Computed values

Ge2NiPt [#11] | DFT-LDA | DOS within ~0.2 eV of EF 0.383 states/eV per atom
boron nitride [#42], two-dimensional crystal, layer count 3 | PBE0@PBE | calculated minimum vertical band gap 6.291 eV [expt.: BN (hexagonal (layered), P63/mmc): smallest direct gap = 6.42 eV (film, 300 K, photocurrent excitation spectroscopy)]
rock-salt magnesium monoxide | DFT-LDA | a 4.162 Å [expt.: a = 4.211 Å (periclase, powder, from nitrate calcined at 700 C, 90 nm crystallites)]
Al2Ba3Si2 [#71], (010) facet, 10.2 Å slab | GGA-PBE | DOS within ~0.2 eV of EF 0.727 states/eV per atom
copper, (001) thin film, thickness ~14 Å, Pd replacing the outermost Cu atoms | GGA-PBEsol | calculated band gap Eg 0.00 eV
Cd4S3Te [#215] | Stillinger-Weber (force field) | maximum zone-centre phonon frequency ω_max of the modelled cell 366.4 cm-1 | mixing energy relative to CdS and CdTe in the F-43m structure 33.92 meV atom⁻¹
Ru2ScTa [#225] | r²SCAN+SOC | density of states at the Fermi level 0.099 states/eV per atom
dicalcium lead tetraoxide [#55], (010) facet, 14.6 Å slab | HSE06@PBE | calculated minimum vertical band gap 3.033 eV